Simulation summary

compound & symmetry & case & experimental value & theory & remark & result \\
\hline
LaY4Cu & P4/mmm & with the lattice vectors of LaY4Ag & - & DFT-PBEsol & - & room-temperature resistivity 92 μΩ-cm \\
Li2LaAlO4 & I-42m & +1.6% (110) biaxial strain & - & r2SCAN+D3(BJ) & without LO-TO splitting & top zone-centre optical mode 697 cm-1 \\
Fe2Pd7 & Fmmm & - & - & DFT-PBEsol & - & bulk modulus 196 GPa \\
InGa3As4 & Pm & - & - & DFT-HSE06 & - & atomic volume 24 Å³ per atom \\
Ga4Te3SSe2 & Cm & - & - & DFT-PBEsol & - & atomic volume 31 Å³ per atom \\
Ir10NiPt & I4/mmm & - & - & DFT-HSE06 & - & N(E) within ~0.4 eV of EF 0.760 states/eV per atom; enthalpy of mixing ΔH_mix from the P4/mmm end members Ir5Pt and Ir5Ni 4.906 meV per atom \\
La2AsTe & R-3m & - & - & DFT (LDA) & - & N(E) within ~0.2 eV of EF 0.431 states/eV per atom; Fermi velocity averaged over the Fermi surface 5.550 10⁵ m/s \\
WP2 & C2/m & applied [100]–[010] shear of +5.4% & - & DFT-r2SCAN & - & room-temperature resistivity 53 μΩ-cm \\
MgAu2Se4 & I41/a & - & - & DFT-HSE06 & - & computed energy band gap 0.7 eV \\
Ta2VMo2 & R-3m & - & - & PET-MAD-S 1.6 (machine-learned potential) & - & c44 69.27 GPa; Poisson's ratio (Hill) 0.325; isotropic aggregate VP 4.585 km/s; isotropic aggregate VS 2.337 km/s; elastic Debye temperature θD 308.1 K \\
rocksalt TlBr & Fm-3m & - & TlBr (Pm-3m): zone-centre TO phonon = 43 cm⁻¹ (infrared reflectivity oscillator fit) & SOGGA & without LO-TO splitting & top zone-centre optical mode 60 cm-1 \\
Fe2AlSi & P4/mmm & -2.4% (100) biaxial strain & - & MACE-MPA-0 (machine-learned potential) & - & minimum optical phonon frequency ω_min at the Γ point (imaginary modes negative) 206.8 cm-1 \\
NiAs-type AlAs & P63/mmc & -1.2% biaxial strain in the (0001) plane & - & DFT-PBEsol & - & minimum optical phonon frequency ω_min at the Γ point (imaginary modes negative) 152.2 cm-1 \\
CdAlGaSe3Te & P1 & -1.5% (100) biaxial strain & - & SOGGA & - & atomic volume 26 Å³ per atom \\
SnTe & Pnma & - & SnTe (Fm-3m): volume = 31.55 Å³/atom (diffraction) & r2SCAN+rVV10 & - & atomic volume 32 Å³ per atom \\
Si7Ge9 & P3m1 & uniaxially strained by +1.6% along [0001] & - & GW (G₀W₀@r2SCAN) & - & computed minimum vertical band gap 1.157 eV \\
Na2La4Ta2S11O & P1 & under 6 GPa pressure & - & DFT-r2SCAN & - & minimum optical phonon frequency ω_min at the Γ point (imaginary modes negative) 47.49 cm-1; ⟨ε∞⟩ 7.528; polarization-averaged long-wavelength refractive index 2.744 \\
Sc2MoGa3 & R-3m & - & - & DFT-HSE06 & - & N(E) within ~0.4 eV of EF 0.487 states/eV per atom; polycrystalline shear modulus in the Voigt-Reuss-Hill approximation 71.57 GPa; polycrystalline Young's modulus (Hill) 178.6 GPa; c11 191.9 GPa; c12 71.17 GPa; c13 73.43 GPa \\
ZrNi2Cd3 & P6/mmm & - & - & PET-OMat-S (machine-learned potential) & without LO-TO splitting & top zone-centre optical mode 287 cm-1 \\
Ruddlesden-Popper Ba2ZrO4 & I4/mmm & at 12 GPa & Ba2ZrO4 (I4/mmm) at ambient pressure: volume = 17.16 Å³/atom (diffraction) & PET-MAD-S 1.6 (machine-learned potential) & - & atomic volume 15 Å³ per atom \\
AlTe & Fm-3m & uniaxially strained by +0.75% along [001] & - & SCAN & - & N(E) within ~0.2 eV of EF 0.421 states/eV per atom; Fermi velocity averaged over the Fermi surface 10.34 10⁵ m/s; strain energy 0.334 meV per atom; applied uniaxial stress (σ > 0 for tension) 0.674 GPa \\
YAuAgIn & F-43m & - & - & PET-OMat-S (machine-learned potential) & without LO-TO splitting & top zone-centre optical mode 143 cm-1 \\
ScSbO4 & Cmmm & - & - & MACE-MPA-0 (machine-learned potential) & - & formation energy per atom -2.5 eV per atom \\
TiRuNiAl & F-43m & - & - & DFT (LDA) & - & formation energy per atom -0.7 eV per atom \\
Na3HF2 & Immm & -1.6% uniaxial strain along [001] & - & DFT-r2SCAN & without LO-TO splitting & top zone-centre optical mode 840 cm-1 \\
ZrS3 & P21/m & uniaxially strained by +2% along [100] & unstrained ZrS3 (P21/m): band gap = 1.91 eV & rVV10 & - & computed energy band gap 1.2 eV \\
Ba2CuO3 & Immm & - & - & HISS & - & computed energy band gap 0.0 eV \\
KTlI2 & R3m & - & - & DFT-r2SCAN & without LO-TO splitting & top zone-centre optical mode 110 cm-1 \\
Zn2TiPbO6 & R3 & - & - & SevenNet-l3i5+D3(BJ) (machine-learned potential) & - & formation energy per atom -1.7 eV per atom \\
YIn2GaO6 & P-6m2 & - & - & PET-OMat-S (machine-learned potential) & - & c44 55.43 GPa; Poisson's ratio (Hill) 0.352; isotropic aggregate VP 5.849 km/s; isotropic aggregate VS 2.794 km/s; elastic Debye temperature θD 392.3 K \\
Mg2Zn2S3Te & R3m & +1.5% biaxial strain in the (0001) plane, other dimensions held & - & DFT-HSE06 & - & computed minimum vertical band gap 1.264 eV; strain energy 4.196 meV per atom; average of the two in-plane principal stresses (tension taken as positive) 1.835 GPa \\
Mo2NiSi2 & P4/mbm & - & - & PET-OMat-S (machine-learned potential) & - & atomic volume 13 Å³ per atom \\